We ran HSE06 hybrid DFT on a nanosheet of In2SeS [P3m1] (2 layers) and found that its valence band maximum below the vacuum level is 6.2 eV. When the (110) surface of CsRbFCl [P4mm] (12.6 Å film) is calculated with BLYP, the valence band maximum below the vacuum level is 5.7 eV. When the (010) surface of Ga3Sb2P [Imm2] (6.2 Å film) is calculated with r2SCAN meta-GGA, the valence band maximum below the vacuum level is 5.1 eV. We ran DFT (PBEsol) on the (100) surface of MgSiO3 [C2/m] (5.2 Å film) and found that its valence band maximum below the vacuum level is 6.4 eV. We ran DFT (PBEsol) on the (001) surface of orthorhombic BaBr2 (14.8 Å film) and found that its valence band maximum below the vacuum level is 6.2 eV. When the (11-20) surface of w-BN [P63mc] (6.4 Å film) is calculated with DFT (PBEsol), the valence band maximum below the vacuum level is 6.5 eV. We ran DFT (PBEsol) on the (001) surface of moganite (SiO2) [C2/c] (13.7 Å film) and found that its valence band maximum below the vacuum level is 6.8 eV. In the lab, SiO2 (amorphous) shows an ionisation energy of 9.4 eV. When the (110) surface of GeSiO4 [I41md] (8.6 Å film) is calculated with DFT (PBE), the valence band maximum below the vacuum level is 8.4 eV. We ran vdW-DF on the (100) surface of Sn2SSe [Pmn21] (8.2 Å film) and found that its valence band maximum below the vacuum level is 5.1 eV. We ran r2SCAN meta-GGA on a sheet of MnPtS4 [P2/m] (1 layer) and found that its valence band maximum below the vacuum level is 6.3 eV. We ran DFT (PBE) on the (110) surface of galena (PbS) [Fm-3m] (8.5 Å film) and found that its valence band maximum below the vacuum level is 4.7 eV. Measurements on PbS (Fm-3m) find an ionisation energy of 5 eV (photoemission threshold). We ran DFT (PBE) on a sheet of CdI2-type GeI2 [P-3m1] (1 layer) and found that its valence band maximum below the vacuum level is 5.9 eV. When a nanosheet of Sb2Se3 [Pnma] (2 layers) is calculated with DFT-LDA, the valence band maximum below the vacuum level is 5.0 eV. In experiments on Sb2Se3 (orthorhombic, Pbnm setting, Pnma), the ionisation energy is 5.13 eV ((100) face, XPS valence band edge and secondary electron cut-off). When a sheet of BiSbS3 [Cm] (2 layers) is calculated with r²SCAN+rVV10 (remark: doubtful), the valence band maximum below the vacuum level is 6.4 eV. When the (100) surface of In3As2Sb [I-4m2] (6.6 Å film) is calculated with HSE06 hybrid DFT, the valence band maximum below the vacuum level is 5.1 eV. When the (100) surface of HfGeO4 [Cmmm] (16.5 Å film) is calculated with BLYP, the valence band maximum below the vacuum level is 7.6 eV. We ran r2SCAN meta-GGA on the (010) surface of In3AsSb2 [Imm2] (20.7 Å film) and found that its valence band maximum below the vacuum level is 4.8 eV. We ran HSE06 hybrid DFT on the (010) surface of brookite TiO2 (13.8 Å film) and found that its valence band maximum below the vacuum level is 8.8 eV. Measurements on TiO2 (anatase, I41/amd) find an ionisation energy of 7.3 eV (valence band maximum relative to vacuum). We ran HSE06@PBE on the (010) surface of Al2PSb [Cm] (4.1 Å film) and found that its valence band maximum below the vacuum level is 5.8 eV. When the (001) surface of RbLiF2 [C2/c] (7.7 Å film) is calculated with DFT (PBE), the valence band maximum below the vacuum level is 5.7 eV. When the (11-20) surface of Li2NbBiO6 [R-3] (5.3 Å film) is calculated with DFT (PBE), the valence band maximum below the vacuum level is 6.7 eV. When a nanosheet of Bi2Sb2SeTe2S3 is calculated with DFT (PBE), the valence band maximum below the vacuum level is 5.4 eV. We ran DFT-LDA on a sheet of CdI2-type MgI2 [P-3m1] (1 layer) and found that its valence band maximum below the vacuum level is 6.3 eV. When the (010) surface of In5NP3As [Imm2] (6.1 Å film) is calculated with r2SCAN meta-GGA, the valence band maximum below the vacuum level is 4.9 eV.